Simulation summary

Crystal  Symmetry  Case  Functional  V/N [Å³/atom]  experiment
tetragonal Co2NiSi6  #139  -2.4% biaxial strain parallel to (001)  PET-OMat-S (machine-learned potential)  12.7  -
TiW  Cmmm  -  DFT-PBE  16.2  -
tetragonal K3Ta2NbS9  #123  -  MACE-MPA-0 (machine-learned potential)  23.2  -
rhombohedral TaZrSi2  #166  +2% biaxial strain parallel to (0001)  DFT-PBEsol  17.9  -
rock-salt stannous selenide  -  -  MACE-MPA-0 (machine-learned potential)  27.6  volume 27.27 Å³/atom (diffraction)
cubic Ca3PI3  #221  -  DFT-PBE  34.1  Ca3PI3 (I4132): volume 33.35 Å³/atom (diffraction)
monoclinic GeSi5C5Sn  #6  +2% biaxial strain parallel to (001)  PET-MAD-S 1.6 (machine-learned potential)  12.9  -
A15 Ti3Ir  #223  -2% biaxial strain parallel to (111)  DFT-PBE  15.6  unstrained Ti3Ir (Pm-3n): volume 15.71 Å³/atom (diffraction)
monoclinic Ag2Al2SeS3  #5  +1.5% biaxial strain parallel to (001)  MACE-MPA-0 (machine-learned potential)  22.9  -
rhombohedral Mg2SnGeO6  #146  -  rigid-ion Morse (force field)  10.7  -
ZrOSe  F-43m  -  DFT (r2SCAN)  17.7  -
rutile-type zirconium(IV) oxide  -  +1.2% biaxial strain parallel to (100)  DFT (r2SCAN)  13.0  unstrained ZrO2 (P21/c): volume 11.73 Å³/atom (298 K, diffraction)